Benchmark for cubic ScPb2TaO6 (Fm-3m)

Lattice constant a: calculated: DFT-PBE 8.195 Å; DFT-r2SCAN 8.146 Å; DFT-PBEsol 8.109 Å; DFT-HSE06 8.13 Å | measured: 8.136 Å (powder X-ray diffraction)